Within GW (G0W0 from r²SCAN), Gd2S3-type Sc2O3 is found to have a calculated band-gap energy of 4.21 eV. Measurements on Sc2O3 (Ia-3) find a band gap of 6.0 eV (approximate).
Within LDA+SOC, the Ni-Au-Cu compound Ni2AuCu [Cmmm, orthorhombic] is found to have a N(E) within ~0.2 eV of EF of 1.311 states/eV per atom, a largest local spin magnetic moment μ_spin of 0.195 μ_B and a largest orbital moment magnitude on any atom of 0.012 μ_B.
Al2Cu2RhPtTi2 [P-4m2, tetragonal] was studied in HSE06, where its calculated band-gap energy equals 0.00 eV.
Within PBEsol, the W-Ru compound W2Ru [P4/mmm, tetragonal] is found to have an atomic volume of 15.1 Å³/atom.
Within r²SCAN+D3(BJ), WO2 [C2/c] is found to have a N(E) within ~0.2 eV of EF of 0.306 states/eV per atom.
Within r2SCAN, FrMnCl3 (francium manganese chloride) [P6_3/mmc, hexagonal] (remark: not the ground state) is found to have a net magnetization of 1.00 Bohr magnetons per atom.
Within r2SCAN, RaInO6I [P312] is found to have an atomic volume of 16.8 Å³/atom.
Within r2SCAN, the Pd-Cu-Ga compound PdCuGa4 [P4/mmm, tetragonal] is found to have a bulk resistivity at room temperature of 10.4 μΩ·cm.
CuGaGe [P4/nmm] was studied in LDA, where its E_f equals 0.00 eV/atom.
YRa2AsO6 [Fm-3m, cubic] was studied in PBEsol, where its calculated min. direct gap equals 3.243 eV.
Within r2SCAN, LaZn2GaAl [Imm2] is found to have a total EPC strength λ of 0.339 and an electron MFP at 300 K of 11.00 nm.
YZrF6 (yttrium zirconium fluoride) [Fm-3m, cubic] ([110] axis strained uniaxially by +1%) was studied in r2SCAN, where its calculated band-gap energy equals 0.00 eV.
Within HSE06, TiCuGeSi [P4/nmm] is found to have an atomic volume of 14.3 Å³/atom.
Within SevenNet-0 (machine-learned potential), IrNiCu [I4mm] (on the lattice of CoNiCu) (remark: without LO-TO splitting) is found to have a highest optical phonon frequency at Γ of 302 cm⁻¹.
Within MGGAC, ferroelectric NbLiO3 (-0.5% (0001) biaxial strain) is found to have a calculated min. direct gap of 4.233 eV. As measured, unstrained NbLiO3 (R3c) has a smallest direct gap of 4.12 eV (optical absorption).
Li2ScO6Cl [R-3] was studied in MACE-MPA-0 (machine-learned potential), where its isotropic shear modulus μ (Hill approximation) equals 68.92 GPa, its E_VRH equals 172.2 GPa, its C11 equals 201.5 GPa, its C12 equals 60.28 GPa, its C13 equals 70.36 GPa and its C33 equals 228.4 GPa.
the Sc-Zn-Al compound Sc4Zn3Al [R-3m, rhombohedral] was studied in BLYP (remark: doubtful: it includes the strain energy of another functional's geometry), where its E_f equals -0.41 eV/atom.
Within PBEsol, RuFe2LaSr2O9 [P-3m1, trigonal] is found to have an aggregate compressional wave velocity VP of 6.846 km s⁻¹, a shear sound speed (polycrystalline) of 3.764 km s⁻¹ and a Debye temperature derived from elastic moduli of 555.2 K.
the Y-Ag-Al compound Y3AgAl5 [P-62m, hexagonal] was studied in PBEsol, where its N(E) within ~0.2 eV of EF equals 0.374 states/eV per atom, its isotropic shear modulus μ (Hill approximation) equals 57.58 GPa, its E_VRH equals 140.5 GPa, its C11 equals 145.5 GPa, its C12 equals 47.31 GPa and its C13 equals 57.33 GPa.
rock-salt CdS [Fm-3m] (+2% biaxial strain in the (111) plane) was studied in PBEsol, where its atomic volume equals 20.2 Å³/atom. Experiment gives unstrained CdS (F-43m) a volume of 24.81 Å³/atom (diffraction).
Within r2SCAN, Sr2PdO4 (strontium palladium oxide) [Cmmm, orthorhombic] is found to have a frequency of the lowest Γ-point optical mode (negative values denote imaginary frequencies) of 96.05 cm⁻¹.
Within r2SCAN, Al3Hf6CN2 [C2/m, monoclinic] is found to have an E_f of -1.01 eV/atom.
YInGaAlSb4 [Pm] was studied in BLYP (remark: doubtful: it includes the strain energy of another functional's geometry), where its E_f equals -0.34 eV/atom.
Within LDA, Al4PN3 [Pm-3m, cubic] (remark: doubtful: the cell and its end members may not have kept one structure) is found to have an enthalpy of mixing ΔH_mix from the Fm-3m end members AlN and AlP of 570.4 meV/atom.